First-principles data

HSE06+D3 predicts that monoclinic Zr2IClBr4 (Cm, No. 8) has a unit cell dimension a of 7.239 Å, a length of lattice vector b of 12.03 Å, a cell parameter along the c axis of 6.287 Å, a density ρ of 4.030 g/cm³ and an average nearest-neighbor distance of 2.668 Å.
optB88-vdW gives monoclinic HfVO4 (C2/m, No. 12) a magnetization M of 0.2 μ_B/atom.
TASK predicts that KNaCdSnS4 (I-4) (+0.75% shear strain between [100] and [001]) has a theoretical lowest direct bandgap of 3.620 eV.
DFT (PBEsol) gives orthorhombic ordered In0.875Al0.125P (Amm2, No. 38) (remark: without LO-TO splitting) a highest Γ-point phonon frequency of 400 cm-1.
DFT (PBEsol) gives rhombohedral Fe3N2 (R-3c, No. 167) (spins parallel) a near-Fermi-level density of states (DOS, window half-width ≈ 0.2 eV) of 1.007 states/eV per atom, a degree of spin polarisation around EF of -38.45 % and a largest local spin magnetic moment μ_spin of 0.429 μ_B.
evGW@r²SCAN predicts that monoclinic Ga2F3 (C2/m, No. 12) has a theoretical lowest direct bandgap of 5.027 eV and a median optical excitation energy of 8.170 eV.
SOGGA11 predicts that trigonal Hf3Zr2VN6 (P3m1, No. 156) has a ΔHf of -1.6 eV per atom.
MS-B86bl gives orthorhombic ordered TiGa0.75Al0.25 (Pmm2, No. 25) a V/N of 16 Å³ per atom.
HSE06+D3 predicts that α-CO (P213) (at 1.5 GPa) has a theoretical lowest direct bandgap of 7.614 eV.
DFT (r2SCAN) gives orthorhombic ScLiHfSe4 (Imma, No. 74) a V/N of 24 Å³ per atom.
hybrid DFT (HSE06) predicts that cubic Cs2NaZnF6 (Fm-3m, No. 225) has a V/N of 17 Å³ per atom.
DFT (PBEsol) predicts that inverse Heusler Mn2CoGe (F-43m, No. 216) (+3.6% uniaxial strain along [110], other dimensions held) (remark: doubtful) has a magnetization M of 0.8 μ_B/atom. In the lab, unstrained Mn2CoGe (F-43m) shows a saturation moment per atom of 0.7475 μB (polycrystal, 5 K, SQUID).
DFT (PBEsol) gives cubic Na3TeF (Pm-3m, No. 221) (+1.5% biaxial strain in the (001) plane) an orientationally averaged effective hole mass (harmonic average) of 0.765 mₑ, a strain energy Es of 1.529 meV atom⁻¹ and a ⟨σ∥⟩ (tension positive) of 0.955 GPa.
MACE-MPA-0 (machine-learned potential) gives orthorhombic Co2NiCuAl4 (Pmm2, No. 25) a V/N of 12 Å³ per atom.
hybrid DFT (HSE06) gives orthorhombic Pt2Al (Pnma, No. 62) a theoretical energy band gap of 0.0 eV.
PET-MAD-S 1.6 (machine-learned potential) gives tetragonal SnZn4Se5 (I-4m2, No. 119) a lowest Γ-point phonon frequency excluding acoustic modes (imaginary reported as negative) of -33.05 cm-1.
DFT (r2SCAN) gives orthorhombic Fe2CoNi4 (Imm2, No. 44) a magnetization M of 1.5 μ_B/atom.
TASK gives orthorhombic N3Cl (Cmc2_1, No. 36) (at 2 GPa) a me* of 1.65 mₑ.
MACE-MPA-0 (machine-learned potential) predicts that 1T''-NbTe2 (+4.5% biaxial strain in the (010) plane) has a strain energy Es of 20.28 meV atom⁻¹ and a ⟨σ∥⟩ (tension positive) of 2.118 GPa.
HSE06+D3 gives trigonal Hf3Br2Cl4 (P3m1, No. 156) (remark: doubtful: two programs disagree under rev-vdW-DF2) a cell parameter along the c axis of 20.68 Å.
hybrid DFT (HSE06) predicts that cubic RhNiZnGa (F-43m, No. 216) has a theoretical energy band gap of 0.0 eV.
AM05 predicts that CsK2Cl3 (P-3m1) has an elastic stiffness coefficient c33 of 22.38 GPa, an elastic stiffness coefficient c44 of 10.49 GPa, a Poisson's ratio from the Hill-averaged bulk and shear moduli of 0.265, a polycrystalline longitudinal sound velocity of 3.144 km s⁻¹, a polycrystalline transverse sound velocity of 1.777 km s⁻¹ and an elastic-constant Debye temperature TD of 179.0 K.
MS-B86bl gives monoclinic ordered Zr0.5Ti0.5Ag4 (C2/m, No. 12) a near-Fermi-level density of states (DOS, window half-width ≈ 0.2 eV) of 0.482 states/eV per atom.
DFT (PBEsol) predicts that Mg4LaZn (Pmma) has a ΔHf of -0.1 eV per atom.